First-principles data

According to DFT (PBEsol), LiIrTe2 [No. 194] (remark: doubtful: two programs disagree under PBEsol) has an energy of formation of -0.4 eV per atom.
At the OFR2 level, MgCuO2 [No. 123] shows an energy of formation of -1.4 eV per atom.
According to DFT (PBEsol), InGa2P3 [No. 20] has an energy of formation of -0.3 eV per atom.
At the DFT-LDA level, Zr3Ti2Zn [No. 123] shows an energy of formation of -0.1 eV per atom.
At the r²SCAN+rVV10 level, InZnRhO4 [Imma] shows an energy of formation of -1.5 eV per atom.
At the PET-MAD-S 1.6 (machine-learned potential) level, ordered Mg0.75Cd0.25S [No. 166] shows an energy of formation of -1.5 eV per atom.
At the DFT-LDA level, ordered GaP0.25As0.25Sb0.5 [No. 25] shows an energy of formation of -0.2 eV per atom.
According to r²SCAN+rVV10, Pd5InP [P4/mmm] has an energy of formation of -0.6 eV per atom.
According to r2SCAN meta-GGA, BaPb2I6 [No. 166] (remark: doubtful: it includes the strain energy of another functional's geometry) has an energy of formation of -1.3 eV per atom.
According to r2SCAN meta-GGA, CsHSe3 [No. 4] has an energy of formation of -0.5 eV per atom.
According to PET-MAD-S 1.6+D3(BJ) (machine-learned potential), Cs2NaLuCl6 double perovskite has an energy of formation of -2.5 eV per atom. In the lab, it shows a formation enthalpy of -2390 kJ/mol (ideal cryolite (elpasolite), cubic, single crystal, 298 K, solution calorimetry with thermochemical cycle).
According to PET-OMat-S (machine-learned potential), Hf4CN3 [No. 164] has an energy of formation of -1.5 eV per atom.
According to PET-OMat-S (machine-learned potential), ordered Sr0.25Ca0.75Cl2 [No. 221] has an energy of formation of -2.6 eV per atom.
According to HSE06 hybrid DFT, CsNa4CuO2Se [No. 123] has an energy of formation of -1.1 eV per atom.
According to r2SCAN meta-GGA, BaAgGa3 [No. 107] has an energy of formation of -0.4 eV per atom.
At the r2SCAN meta-GGA level, LuCuGe [No. 186] shows an energy of formation of -0.7 eV per atom.
According to WC, ZnLaLuSiO6 [No. 146] has an energy of formation of -3.0 eV per atom.
At the DFT (PBEsol) level, Sr2CuO2Br [No. 166] shows an energy of formation of -2.2 eV per atom.
According to SevenNet-0 (machine-learned potential), CuScSi2O6 [No. 155] has an energy of formation of -2.3 eV per atom.
According to DFT (PBEsol), AgRhSnS4 [No. 74] has an energy of formation of -0.5 eV per atom.
At the DFT-LDA level, AuAg [No. 227] shows an energy of formation of 0.0 eV per atom. In the lab, Ag0.5Au0.5 (alloy, Fm-3m) shows a formation enthalpy of -0.95 kcal/mol, or -0.0412 eV/atom (solid solution).
According to DFT-LDA, LaIr2Ga2 [No. 139] (remark: doubtful: it includes the strain energy of another functional's geometry) has an energy of formation of -0.7 eV per atom.
At the MS1 level, Nb2C [P-3m1] shows an energy of formation of -0.5 eV per atom. Experiment gives Nb2C (phase not stated) a formation enthalpy of -0.6436 eV/atom (298 K).
According to rVV10, ordered W0.5Mo0.5S0.25Se1.75 [No. 156] has an energy of formation of -0.6 eV per atom.